CaAs₄ (P2₁/c) by r²SCAN → bulk elastic modulus 42 GPa
GaCu₂Ag (P4/mmm) by r²SCAN → minimum optical phonon frequency ω_min at the Γ point (imaginary modes negative) -45.71 cm^-1
In4Al2Sb3As3 (P3m1) by r²SCAN → computed VBM–CBM gap 0.00 eV
AgSe (I4/m) by TASK → computed VBM–CBM gap 0.00 eV
O (I4/mmm), at p = 6 GPa by r2SCAN+D3(BJ) → a-axis lattice constant 2.293 Å, c-axis length 6.963 Å, crystallographic density D_x 2.902 g/cc, volume change -11.38 % [observed: O2 (γ, Pm-3n) at ambient pressure: density = 1.34 g/cm³ (crystallographic)]
hexagonal WC (P-6m2), -1.5% uniaxial strain along [11-20] by SOGGA → mean atomic volume 10.2 Å^3/atom [observed: unstrained WC (P-6m2): volume = 10.32 Å³/atom (diffraction)]
AgInOS (P2₁/c) by MACE-MPA-0 (machine-learned potential) (remark: doubtful; without LO-TO splitting) → ω_max(Γ) 485 cm^-1
Fe₄Ti₃Si (Im-3m), at p = 5 GPa by PBEsol → mean atomic volume 11.5 Å^3/atom
GeIBr₂ (C2/m), at p = 1 GPa by evGW0@r2SCAN → computed E_g^dir 4.810 eV
Hf₂ZrSiC₄ (P3m1), P3m1 ordering, 30% unlike pairs by SevenNet-0 (machine-learned potential) → E_rel (reference: P3m1 ordering, 20% unlike pairs) 3.933 meV atom⁻¹
La₃NbO₇ (Cmcm), [001]–[100] shear strain: +3.6% by MN15 → computed E_g^dir 6.387 eV
NiVO₄ (Imma) by PBEsol → density of electronic states g(E) within roughly 0.4 eV on either side of the Fermi level 0.519 states/eV per atom, maximum atom-resolved spin moment 0.000 μB, spin polarization around the Fermi energy -0.17 %
RuCoNi₂ (Imm2), uniaxial ε_[001] = +1.5%, ε_⊥ = 0 by PET-OMat-S (machine-learned potential) → strain energy 2.611 meV atom⁻¹, longitudinal stress in uniaxial tension (+) or compression (−) 4.668 GPa
Y8C2BiPb3 (Amm2) by PET-OMat-S (machine-learned potential) → mean atomic volume 26.7 Å^3/atom
Mg₄Pd₃Zn (R-3m) by rMS-RPBEl → density of electronic states g(E) within roughly 0.2 eV on either side of the Fermi level 0.349 states/eV per atom
Na₂InAlS₄ (I-4) by PET-OMat-S (machine-learned potential) → formation enthalpy -1.06 eV atom⁻¹
N (P-1) by r2SCAN+D3(BJ) → effective mass of electrons 1.31 m_0
Pd₅PbP (P4/mmm) by r²SCAN → reflectance R at λ = 589 nm 61.68 %, n(589 nm) 2.847, extinction coefficient κ (λ = 589 nm) 3.862, extinction coefficient κ (λ = 193 nm) 1.684
Sn₂Si₄C₅Ge (Pmm2) by PET-OMat-S (machine-learned potential) → bulk elastic modulus 137 GPa
LuPt5As (P4/mmm) by r²SCAN → crystallographic density D_x 17.35 g/cc, mean nearest-neighbour (NN) spacing 2.630 Å, a-axis lattice constant 4.058 Å, c-axis length 7.120 Å, mean distance between the lutetium site and the 12 closest atoms 2.876 Å
Zr₂Ir₂GaAl (P-6m2) by HSE06 → density of electronic states g(E) within roughly 0.2 eV on either side of the Fermi level 0.407 states/eV per atom
Ge2SnSiO8 (Pmmm), +2% uniaxial strain along [001] by GLLB-SC → computed VBM–CBM gap 3.45 eV
W₂Nb₂CN (P3m1) by MACE-MPA-0 (machine-learned potential) → mean atomic volume 13.2 Å^3/atom
Ta₃Y₂S₆ (R32) by r²SCAN → formation enthalpy -1.41 eV atom⁻¹
BaMoAsO₆ (P312) by PBEsol+DMFT → largest lasting magnetic moment of any d shell in the paramagnetic regime 0.780 μB, largest instantaneous d-electron local moment 1.634 μB
VNbSe₂Te₂ (P-6m2) by rev-vdW-DF2 → crystallographic density D_x 6.579 g/cc, mean nearest-neighbour (NN) spacing 2.654 Å, a-axis lattice constant 3.508 Å, c-axis length 13.19 Å, mean distance between the niobium site and the 6 closest atoms 2.619 Å
MnFe₂Si (P4/mmm), parallel spin alignment by r2SCAN-L → mean atomic volume 10.8 Å^3/atom [observed: MnFe2Si (Fm-3m): volume = 10.92 Å³/atom (diffraction)]
zincblende MgSe (F-43m), biaxially strained by +3% in the (001) plane by r²SCAN → median energy of optical excitations 6.775 eV, strain energy 6.335 meV atom⁻¹, average in-plane normal stress (+ tensile, − compressive) 1.250 GPa
Mn₂Se₃ (R-3) by MGGAC → density of electronic states g(E) within roughly 0.2 eV on either side of the Fermi level 0.577 states/eV per atom, maximum atom-resolved spin moment 3.556 μB
SeS (P1), biaxially strained by +3% in the (001) plane by HSE06+D3 → computed VBM–CBM gap 2.82 eV
GeS (P2₁/m) by r2SCAN+rVV10 (remark: doubtful: two programs disagree under rev-vdW-DF2) → ν_H 0.170
ScRhGaAl₄ (P4/mmm) by HSE06 → bulk elastic modulus 108 GPa